According to PBEsol, pyrochlore bismuth pyrostannate has a lattice constant a of 10.63 Å, a density of 8.490 g/cm³, a mean distance to the nearest neighbour of 2.135 Å, a shortest distance from O to its first shell of neighbours of 2.073 Å and a longest distance from O to its first shell of neighbours of 2.301 Å.
At the PBEsol level, trigonal Ga2AlP2N (space group #156) (under biaxial strain of -0.5% in the (11-20) plane) shows a lattice constant a of 3.633 Å, a lattice constant c of 8.861 Å, a density of 3.955 g/cm³, a mean distance to the nearest neighbour of 2.127 Å, a shortest distance from N to its first shell of neighbours of 1.880 Å and a longest distance from N to its first shell of neighbours of 1.880 Å.
At the r²SCAN level, tetragonal Ba3Sn2 (space group #96) shows a lattice constant a of 6.666 Å, a lattice constant c of 18.07 Å, a density of 5.373 g/cm³, a mean distance to the nearest neighbour of 3.336 Å, a shortest distance from Ba to its first shell of neighbours of 3.535 Å and a longest distance from Ba to its first shell of neighbours of 4.656 Å.
At the PBEsol level, PbSnSeTe (space group P4/mmm) shows a lattice constant a of 4.406 Å, a lattice constant c of 6.199 Å, a density of 7.346 g/cm³, a mean distance to the nearest neighbour of 3.100 Å, a shortest distance from Pb to its first shell of neighbours of 3.100 Å and a longest distance from Pb to its first shell of neighbours of 3.116 Å.
At the PBEsol level, cubic europium(II) telluride (space group #225) (+2% [111] uniaxial strain) shows a lattice constant a of 6.389 Å, a density of 7.125 g/cm³, a mean distance to the nearest neighbour of 3.194 Å, a shortest distance from Eu to its first shell of neighbours of 3.194 Å, a longest distance from Eu to its first shell of neighbours of 3.194 Å and a mean transverse strain of -0.646 %. As measured, unstrained EuTe (Fm-3m) has a = 6.61 Å and a density of 6.48 g/cm³.
According to PBE+D3(BJ), orthorhombic barium chloride has a lattice constant a of 7.841 Å, a lattice constant b of 4.727 Å, a lattice constant c of 9.436 Å, a density of 3.954 g/cm³, a mean distance to the nearest neighbour of 3.112 Å and a shortest distance from Ba to another atom of 3.062 Å. Measurements on BaCl2 (Pnma) find a = 7.878, b = 4.731, c = 9.415 Å (diffraction, on the paper's own axes) and a density of 3.86 g/cm³ (anhydrous).
At the PBE+D3(BJ) level, trigonal hafnium ditelluride (space group #164) (pressure: 4 GPa) shows a lattice constant a of 3.768 Å, a lattice constant c of 6.339 Å, a density of 9.242 g/cm³, a mean distance to the nearest neighbour of 2.833 Å, a shortest distance from Hf to its first shell of neighbours of 2.833 Å and a longest distance from Hf to its first shell of neighbours of 2.833 Å. In the lab, HfTe2 (CdI2 type, P-3m1) at ambient pressure shows a = 3.951, c = 6.659 Å.
According to PBE+U, tetragonal Cs2Fe4Zn2O7 (space group #136) has a lattice constant a of 11.07 Å and a lattice constant c of 3.670 Å.
According to PBEsol, trigonal MnFe2Ni9 (space group #164) (+1.5% [11-20] uniaxial strain) has a lattice constant a of 4.940 Å, a lattice constant c of 6.041 Å, a density of 8.945 g/cm³, a mean distance to the nearest neighbour of 2.460 Å, a shortest distance from Ni to its first shell of neighbours of 2.457 Å and a longest distance from Ni to its first shell of neighbours of 2.525 Å.
At the PBEsol level, L12 TiZn3 (space group #221) shows a lattice constant a of 3.860 Å, a density of 7.047 g/cm³ and a mean distance to the nearest neighbour of 2.729 Å. When it is measured, a = 3.932 Å (Cu3Au type (L1_2), X-ray diffraction).
According to rev-vdW-DF2, trigonal Sb4NI (space group #156) has a lattice constant a of 3.880 Å, a lattice constant c of 24.15 Å, a density of 6.622 g/cm³ and a mean distance to the nearest neighbour of 2.790 Å.
At the PBE+D3(BJ) level, trigonal TaWSSe3 (space group #156) shows a lattice constant a of 3.323 Å, a lattice constant c of 12.52 Å, a density of 8.793 g/cm³, a mean distance to the nearest neighbour of 2.522 Å, a shortest distance from Se to its first shell of neighbours of 2.543 Å and a longest distance from Se to its first shell of neighbours of 2.588 Å.
At the r²SCAN level, monoclinic selenium (space group #12) (pressure: 6 GPa) shows a lattice constant a of 6.590 Å, a lattice constant b of 3.700 Å, a lattice constant c of 5.169 Å, a density of 6.245 g/cm³, a mean distance to the nearest neighbour of 2.620 Å and a shortest distance from Se to its first shell of neighbours of 2.602 Å. When Se (hexagonal chains, P3121) at ambient pressure is measured, the density is 4.81 g/cm³ (298 K).
According to PBE, tetragonal SrCaAl2O6 (space group #123) (-1.5% [001] uniaxial strain) has a lattice constant a of 5.391 Å, a lattice constant c of 3.733 Å, a density of 4.250 g/cm³, a mean distance to the nearest neighbour of 2.043 Å, a shortest distance from O to its first shell of neighbours of 1.866 Å and a longest distance from O to its first shell of neighbours of 1.906 Å.
According to PBE, tetragonal indium bismuthide (space group #129) (+2.4% [001] uniaxial strain) has a lattice constant a of 4.928 Å, a lattice constant c of 5.209 Å, a density of 8.500 g/cm³, a mean distance to the nearest neighbour of 3.156 Å, a shortest distance from Bi to its first shell of neighbours of 3.156 Å and a longest distance from Bi to its first shell of neighbours of 3.156 Å. Experiment gives unstrained InBi (tetragonal P4/nmm) a = 5.01 Å (powder XRD refinement).
At the PBEsol level, tetragonal RbCuMnS2 (space group #119) shows a lattice constant a of 3.877 Å, a lattice constant c of 13.42 Å, a density of 4.411 g/cm³, a mean distance to the nearest neighbour of 2.565 Å, a shortest distance from Cu to its first shell of neighbours of 2.356 Å and a longest distance from Cu to its first shell of neighbours of 2.356 Å.
According to PBE, monoclinic Ni4GeSi3 (space group #6) has a lattice constant a of 5.207 Å, a lattice constant b of 3.414 Å, a lattice constant c of 5.672 Å, a density of 6.451 g/cm³, a mean distance to the nearest neighbour of 2.303 Å and a β of the conventional cell of 90.04 °.
At the PBEsol level, monoclinic KAgH2O2 (space group #6) shows a lattice constant a of 3.060 Å, a lattice constant b of 4.101 Å, a lattice constant c of 6.417 Å, a density of 3.833 g/cm³, a mean distance to the nearest neighbour of 1.462 Å and a β of the conventional cell of 103.2 °.
According to PBEsol, BaS3 (space group P-421m) has a lattice constant a of 6.825 Å, a lattice constant c of 4.124 Å, a density of 4.037 g/cm³ and a mean distance to the nearest neighbour of 2.358 Å. Experiment gives it a = 6.871, c = 4.168 Å (single crystal, X-ray diffraction) and a density of 3.94 g/cm³.
According to PBE, In2Al2BN5 (space group R3m) (at 3 GPa) has a lattice constant a of 3.181 Å, a lattice constant c of 39.63 Å, a density of 5.227 g/cm³, a mean distance to the nearest neighbour of 1.835 Å, a shortest distance from N to its first shell of neighbours of 1.470 Å and a longest distance from N to its first shell of neighbours of 2.150 Å.
According to rev-vdW-DF2, WHfS4 (space group P-6m2) (+0.8% biaxial strain in the (0001) plane) has a lattice constant a of 3.363 Å, a lattice constant c of 12.27 Å, a density of 6.782 g/cm³, a mean distance to the nearest neighbour of 2.491 Å, a shortest distance from W to its first shell of neighbours of 2.461 Å and a longest distance from W to its first shell of neighbours of 2.461 Å.
According to PBE, tetragonal Hf2Zr3O10 (space group #139) has a lattice constant a of 3.606 Å, a lattice constant c of 25.50 Å, a density of 7.919 g/cm³ and a mean distance to the nearest neighbour of 2.205 Å.
At the PBE+D3(BJ) level, WMoS3Te (space group P3m1) (+1.5% biaxial strain in the (0001) plane) shows a lattice constant a of 3.279 Å, a lattice constant c of 12.45 Å, a density of 7.212 g/cm³, a mean distance to the nearest neighbour of 2.471 Å, a shortest distance from Mo to its first shell of neighbours of 2.408 Å and a longest distance from Mo to its first shell of neighbours of 2.706 Å.
According to r²SCAN, triclinic Ag2MgHgAs2S6 (space group #1) (-0.75% [100] uniaxial strain) has a lattice constant a of 6.505 Å, a lattice constant b of 6.578 Å, a lattice constant c of 7.778 Å, a density of 4.885 g/cm³, a mean distance to the nearest neighbour of 2.347 Å and a shortest distance from S to its first shell of neighbours of 2.239 Å.